| Compound | Symmetry | Case | Functional | Remark | Result | experiment |
|---|---|---|---|---|---|---|
| Ga3Al3As5Sb | P3m1 | - | HSE03 | - | calculated maximum gap around the Fermi energy 0.564 eV; calculated energy of the lowest unoccupied state relative to the highest occupied state 0.564 eV | - |
| CuAu-ordered AlGaN2 | P-4m2 | - | HSE06@PBE | - | calculated maximum gap around the Fermi energy 4.178 eV; calculated energy of the lowest unoccupied state relative to the highest occupied state 4.178 eV | - |
| Ruddlesden–Popper Ba$_3$Zr$_2$O$_7$ | - | Cl replacing O (site 3 of 3), 1 in 14 | DFT (LDA) | - | calculated maximum gap around the Fermi energy 3.217 eV; calculated energy of the lowest unoccupied state relative to the highest occupied state 0.000 eV | - |
| ordered Ga$_{1.5}$Al$_{0.5}$O$_3$ | Cm | Sn replacing Ga (site 1 of 3), 16.7% Sn | DFT-PBEsol | - | calculated maximum gap around the Fermi energy 1.679 eV; calculated energy of the lowest unoccupied state relative to the highest occupied state 0.000 eV | Ga1.5Al0.5O3 (alloy, monoclinic beta, C2/m): band gap = 5.15 eV (film, XPS energy loss onset) |
| KSbSe2 | P2/c | Bi substituting for Se (site 2 of 2), 1 in 16 | B3LYP | doubtful | calculated maximum gap around the Fermi energy 1.354 eV | - |
| K$_2$PO$_3$F | Pnma | neutral K vacancy (7-fold site), 28-atom cell | DFT-HSE06 | - | calculated maximum gap around the Fermi energy 6.020 eV; calculated energy of the lowest unoccupied state relative to the highest occupied state 0.000 eV; total spin magnetic moment of the cell 1 μB; maximum local spin moment 0.107 μB | - |
| Li4Cl3Br | R-3m | neutral Cl-on-Br antisite, 32-atom cell | PBE+D3 | - | calculated maximum gap around the Fermi energy 5.186 eV; calculated energy of the lowest unoccupied state relative to the highest occupied state 5.186 eV | - |
| WMoSeTe3 | P3m1 | Br substituting for Se, 1 in 4 | DFT-r2SCAN | - | calculated maximum gap around the Fermi energy 0.513 eV; calculated energy of the lowest unoccupied state relative to the highest occupied state 0.000 eV | - |
| MgSnO$_2$ | P2$_1$/m | neutral O vacancy (next to 4 Sn), 32-atom cell | HSE06@PBE | - | calculated maximum gap around the Fermi energy 1.550 eV; calculated energy of the lowest unoccupied state relative to the highest occupied state 1.550 eV | - |
| BiSbSe3 | - | sheet | HSEsol | - | calculated maximum gap around the Fermi energy 1.114 eV; calculated energy of the lowest unoccupied state relative to the highest occupied state 1.114 eV | - |
| InGaO$_3$ | R32 | Zn replacing In, 1 in 8 | DFT-PBEsol | - | calculated maximum gap around the Fermi energy 1.606 eV; calculated energy of the lowest unoccupied state relative to the highest occupied state 0.000 eV | undoped InGaO3 (β-Ga2O3 type, C2/m): band gap = 3.3 eV (approximate) |
| ordered W$_{0.25}$Mo$_{0.75}$S$_2$ | Pmm2 | Sb replacing S (site 1 of 4), 1 in 16 | rev-vdW-DF2 | doubtful: the moment doesn't fit the electron count, so bands are partly filled on this k-mesh | calculated maximum gap around the Fermi energy 0.745 eV; calculated energy of the lowest unoccupied state relative to the highest occupied state 0.000 eV | - |